Calculated properties

According to GGA-PBE, Ag (space group Im-3m) has a mean atomic volume of 18 Å^3/atom. Experimentally, Ag (Fm-3m) has a volume of 17.06 Å³/atom (diffraction).
At the PET-OMAD-S (machine-learned potential) level, cubic lead fluoride (space group Fm-3m) (remark: without LO-TO splitting) shows a highest Γ-point phonon frequency of 239 cm-1. When it is measured, the highest zone-centre phonon is 257 cm⁻¹ (300 K, Raman scattering).
At the GGA-PBEsol level, Zr2VCN2 (space group P-3m1) (remark: doubtful) shows a lowest Γ-point phonon frequency excluding acoustic modes (imaginary reported as negative) of 159.5 cm-1.
At the HSE06 level, Cs2AuSbCl6 (space group Fm-3m) (on the lattice of Cs2AgSbCl6) shows a computed band gap Eg of 1.0 eV.
According to GGA-PBEsol, zincblende indium antimonide (space group F-43m) has a polycrystalline shear modulus in the Voigt-Reuss-Hill approximation of 20.73 GPa, a Hill-averaged Young's modulus of 53.51 GPa, a c11 of 61.04 GPa, a c12 of 33.37 GPa, a c44 of 27.18 GPa and a ν_VRH of 0.291. In the lab, it shows a shear modulus of 22.1 GPa (isotropic average of measured elastic constants), a Young's modulus of 61.9 GPa (zincblende, isotropic polycrystal average), a C11 of 67.2 GPa (zincblende, 298 K), a C12 of 36.7 GPa (single crystal, 298 K, adiabatic), a C44 of 30.2 GPa (single crystal, 300 K) and a Poisson's ratio of 0.27 (sphalerite).
At the SCAN level, L12 AlCu3 (space group Pm-3m) shows a mean atomic volume of 12 Å^3/atom.
At the GGA-PBEsol level, tetragonal NbTa2C3 (space group I4/mmm) (on the lattice of ZrTa2C3) shows a c-axis resistivity scaling figure of merit (ρ0λ) of 21.53 10⁻¹⁶ Ω m².
At the GGA-PBEsol level, trigonal TaMoCS (space group P3m1) shows a ΔEf of -0.5 eV atom⁻¹.